DFT results

We ran DFT (PBEsol) on a two-dimensional (2D) nanosheet of Bi2Sb2As2Se2Te7 (remark: doubtful) and found that its CBM depth below vacuum is 4.75 eV.
We ran r2SCAN meta-GGA on SnSiO4 (Cmmm, orthorhombic) and found that its unit-cell parameter a is 6.250 Å, its unit cell dimension b is 6.422 Å and its c lattice constant is 2.945 Å.
When a neutral missing Zn atom in Mg4ZnO5 (R-3m, rhombohedral) (supercell size: 40 atoms) is calculated with DFT (PBEsol), the calculated E_LUMO − E_HOMO is 0.000 eV.
When a two-dimensional (2D) nanosheet of CdCl2-type NiCl2 (1-layer) is calculated with PBE+D3(BJ), the magnetic moment per atom is 0.67 Bohr magnetons per atom.
We ran DFT (PBEsol) on a (110)-oriented surface of antifluorite Na2Se (Fm-3m, cubic) (9.7 Å thin film) and found that its calculated bandgap is 2.05 eV.
We ran DFT (PBE) on β-quartz SiO2 and found that its mean atomic volume is 14.0 Å³ per atom. In the lab, it shows a volume of 13.23 Å³/atom (diffraction).
We ran DFT (PBEsol) on Sr2Pt2Cd (Immm, orthorhombic) and found that its mean atomic volume is 24.2 Å³ per atom. Measurements on it find a volume of 24.86 Å³/atom (293 K, diffraction).
When a substitutional C impurity at the Ge site (site 3 of 3) in SnSi6Ge7 (R3, rhombohedral) (substituted fraction x = 1/21) is calculated with HSE06@PBE (remark: doubtful: the k-points may have missed a band edge, or a crossing of bands), the calculated maximum bandgap in the neighbourhood of the Fermi energy is 1.052 eV and the calculated E_LUMO − E_HOMO is 1.052 eV.
When a substitutional Sn impurity at the Sb site in Ga3As2Sb (P3m1, trigonal) (substituted fraction x = 1/4) is calculated with LAK (remark: doubtful: it includes the strain energy of another functional's geometry), the substitution energy E_sub is 0.89 eV.
When Co3Ag3Cu3InPd2 (P3m1, trigonal) is calculated with MACE-MPA-0 (machine-learned potential), the formation energy from the elements is 0.18 eV/atom.
We ran DFT (PBEsol) on HfV2TiO8 (Pm, monoclinic) and found that its mean interatomic distance between vanadium and its 5 nearest neighbouring atoms is 1.864 Å.
We ran r²SCAN+D4 on a (11-20)-oriented surface of Ga4AlSb5 (R3m, rhombohedral) (8.7 Å thin film) (remark: doubtful: it includes the strain energy of another functional's geometry) and found that its surface formation energy is 0.67 J/m².